## CsSnClI2 (No. 123), 4 GPa
DFT-PBE results
lattice constant a: 6.008 Å
lattice constant c: 5.304 Å
density: 4.691 g/cm³
mean distance to the nearest neighbour: 3.064 Å
shortest distance from I to its first shell of neighbours: 3.004 Å
longest distance from I to its first shell of neighbours: 3.004 Å

## SrC2-II (No. 15), -1% [001] uniaxial strain
DFT-PBE results
lattice constant a: 7.081 Å
lattice constant b: 4.467 Å
lattice constant c: 7.815 Å
density: 3.159 g/cm³
mean distance to the nearest neighbour: 1.762 Å
shortest distance from Sr to its first shell of neighbours: 2.764 Å
expt.: SrC2 (C2/c): a = 7.045, b = 4.468, c = 7.684 Å (powder X-ray diffraction, on the paper's own axes); unstrained SrC2 (I4/mmm): density 3.26 g/cm³ (X-ray density)

## ScInN2 (No. 166), (11-20) plane strained biaxially by +2%
DFT-PBEsol results
lattice constant a: 3.289 Å
lattice constant c: 15.86 Å
density: 6.393 g/cm³
mean distance to the nearest neighbour: 2.271 Å
shortest distance from Sc to its first shell of neighbours: 2.251 Å
longest distance from Sc to its first shell of neighbours: 2.285 Å

## PdCdSi (Fmmm), at 1.5 GPa
DFT-PBEsol results
lattice constant a: 5.447 Å
lattice constant b: 7.891 Å
lattice constant c: 9.192 Å
density: 8.302 g/cm³
mean distance to the nearest neighbour: 2.631 Å
shortest distance from Pd to its first shell of neighbours: 2.586 Å

## InGa3O6 (R3)
DFT-PBEsol results
lattice constant a: 5.131 Å
lattice constant c: 13.68 Å
density: 6.709 g/cm³
mean distance to the nearest neighbour: 1.956 Å
shortest distance from In to its first shell of neighbours: 2.082 Å
longest distance from In to its first shell of neighbours: 2.260 Å

## InGaAlN3 (No. 8)
DFT-PBE results
lattice constant a: 12.24 Å
lattice constant b: 3.288 Å
lattice constant c: 7.806 Å
density: 5.547 g/cm³
mean distance to the nearest neighbour: 1.963 Å
β of the conventional cell: 104.9 °

## tetragonal SrZrO3 (I4/mcm), -1.2% biaxial strain in the (001) plane
DFT-PBEsol results
lattice constant a: 5.675 Å
lattice constant c: 8.386 Å
density: 5.579 g/cm³
mean distance to the nearest neighbour: 2.177 Å
shortest distance from Sr to its first shell of neighbours: 2.574 Å
longest distance from Sr to its first shell of neighbours: 2.837 Å
expt.: unstrained SrZrO3 (tetragonal perovskite, I4/mcm): density 5.3 g/cm³ (1173 K, theoretical density); unstrained SrZrO3 (tetragonal, I4/mcm): a = 5.85, c = 8.295 Å (high-temperature form, above 900 C)

## NaBiS2 (P4/mmm)
DFT (r2SCAN) results
lattice constant a: 4.062 Å
lattice constant c: 5.523 Å
density: 5.395 g/cm³
mean distance to the nearest neighbour: 2.762 Å
shortest distance from Na to its first shell of neighbours: 2.762 Å
longest distance from Na to its first shell of neighbours: 2.872 Å